Computed values

| formula | space group | system | theory | remark | result | lab value |
|---|---|---|---|---|---|---|
| Al3 As5 Ga3 Sb1 | Pm | neutral V_Al (site 2 of 3), 24 atoms per supercell | HSE06 | - | calculated maximum gap around the Fermi energy 0.283 eV; calculated E_LUMO − E_HOMO 0.000 eV | - |
| Zr3TiN4 | P-1 | neutral Ti vacancy, 32-atom cell, from the pure elements | r2SCAN | - | ΔE_f 2.45 eV | - |
| Cd3 Mg2 Te5 | Cm | - | HSE06 | - | calculated maximum gap around the Fermi energy 2.142 eV; calculated E_LUMO − E_HOMO 2.142 eV | Cd0.6Mg0.4Te (alloy, F-43m): band gap = 2.35 eV (film, 5 K) |
| Al5 Mn2 Sc1(100) slab | I4/mmm | t_film = 5.9 Å | PBEsol | - | workfunction 4.32 eV | - |
| SO3 | P21/c | - | LDA | - | calculated maximum gap around the Fermi energy 5.432 eV; calculated E_LUMO − E_HOMO 5.432 eV | - |
| Cd2 Se1 Te1(110) slab | Pmc21 | t_film = 11.5 Å | PBEsol | - | ionization potential 5.46 eV | - |
| Nb6 Pd1 Ta5 | Immm | - | optPBE-vdW | doubtful: it includes the strain energy of another functional's geometry | E_form -0.05 eV/atom | - |
| Mg2SeTe | I-42d | (110) surface, 17.5 Å film | PBEsol | - | surface energy γ 0.43 J m⁻² | - |
| In1 La6 Zn1(100) slab | I4/mmm | t_film = 13.2 Å | r2SCAN+SOC | - | workfunction 2.98 eV | - |
| Au2 Ni1 Zn2 | - | (001)-cut slab, ca. 11 Å thick, in the ordered crystal's own setting | LDA | - | workfunction 4.19 eV | - |
| Cu2 S5 Sb2 | C2/m | atomically thin sheet, thickness of 2 layers | PBEsol+DMFT | - | calculated E_gap 0.00 eV | - |
| Al3 Yb1(111) slab | Pm-3m | t_film = 9.7 Å | r2SCAN+D3(BJ)+SOC | - | average DOS within approximately ±0.2 eV of the Fermi level 1.943 states/eV per atom | - |
| BaAgAlH6 | F-43m | neutral Al vacancy, 36-atom cell, from the pure elements | PBEsol | - | ΔE_f 2.26 eV | - |
| Co1 Mn3 | I4/mmm | - | r2SCAN | doubtful: it includes the strain energy of another functional's geometry | E_form 0.14 eV/atom | - |
| Cu2 Hg1 Se3 Sn1 Te1 | Cm | neutral V_Sn, 32 atoms per supercell | PBEsol | - | average DOS within approximately ±0.4 eV of the Fermi level 0.467 states/eV per atom | - |
| C5 Hf4 Ta1 | R-3m | neutral V_C (site 1 of 3), vs. pure elements, 30 atoms/cell | r2SCAN | doubtful | ΔE_f 1.72 eV | - |
| C2 Mo1 Ta1 | P3 | Nb_Ta (site 1 of 3), site fraction 1/9 | PBEsol | - | substitution energy 0.09 eV | - |
| AgMnTiS4 | Imma | Zr substituting for Ti, 1 in 4 | r2SCAN | - | average DOS within approximately ±0.4 eV of the Fermi level 0.316 states/eV per atom; cell spin magnetic moment 0.000 μB; largest local magnetic moment (spin contribution) 3.595 μB | - |
| Al1 Pt1 Y4 Zn2(11-20) slab | R-3m | t_film = 7.5 Å | PBEsol | - | calculated E_gap 0.00 eV | - |
| Hg1 Mg2 S4 Zn1 | P3m1 | Cd_Hg, site fraction 1/4 | HSE06 | - | calculated maximum gap around the Fermi energy 2.344 eV; calculated E_LUMO − E_HOMO 2.344 eV | - |
| As1 In2 Pd3(010) slab | Cmc21 | t_film = 10.2 Å | HSE06 | doubtful: it includes the strain energy of another functional's geometry | surface energy γ 0.95 J m⁻² | - |
| Co1 Pd5 | R32 | Fe_Co, site fraction 1/4 | r2SCAN | - | average DOS within approximately ±0.4 eV of the Fermi level 1.050 states/eV per atom; spin polarisation near the Fermi level -36.10 %; cell spin magnetic moment 15.95 μB; largest local magnetic moment (spin contribution) 3.627 μB | - |
| Li6S2Se | I4/mmm | (101) surface, 4.0 Å film | HSE06 | - | ionization potential 5.55 eV | - |
| Pd2 Se3 Sn1 | P-3m1 | - | PBEsol | - | average DOS within approximately ±0.4 eV of the Fermi level 0.494 states/eV per atom; G_Hill 24.18 GPa; VRH-averaged elastic modulus E 64.75 GPa; c11 100.9 GPa; c12 53.58 GPa; c13 53.52 GPa | - |